CaHgZnSi2 (space group I-4m2) | PBEsol | average volume per atom 19.4 Å3/atom
HfTiFe3Sb2 (space group P1) | HSE06 | average volume per atom 15.1 Å3/atom
PbSn$_4$S$_5$ (space group R$\bar{3}$m, no. 166), -1.2% [0001] uniaxial strain | PET-OMat-S (machine-learned potential) | average volume per atom 25.3 Å3/atom
Sc$_2$Fe$_9$Ga (space group P4/mmm, no. 123) | PET-OMat-S (machine-learned potential) | average volume per atom 13.3 Å3/atom
Ti$_2$W$_5$ (space group Fmmm, no. 69), -1.5% (001) biaxial strain | PBEsol | average volume per atom 15.4 Å3/atom
Ga$_2$AsBi (space group I$\bar{4}$2d, no. 122), at a pressure of 4.5 GPa | HSE06 | average volume per atom 25.2 Å3/atom
TaNbW4Mo2 (space group P-4m2) | PBEsol | average volume per atom 15.9 Å3/atom
ZrTaC2 (space group P-3m1) | HSE06 | average volume per atom 11.9 Å3/atom
YSc$_4$BN$_6$ (space group P2/m, no. 10) | PET-MAD-S 1.6 (machine-learned potential) | average volume per atom 11.3 Å3/atom
Mo2PtCo5 (space group Amm2) | PBEsol | average volume per atom 11.8 Å3/atom
CaO (space group Pm-3m), at 2 GPa | AM05 | average volume per atom 12.0 Å3/atom; vs measured: CaO (Fm-3m) at ambient pressure: volume 13.92 Å³/atom (300 K, diffraction)
VMoGe$_3$As (space group Cm, no. 8) | MACE-MPA-0 (machine-learned potential) | average volume per atom 15.3 Å3/atom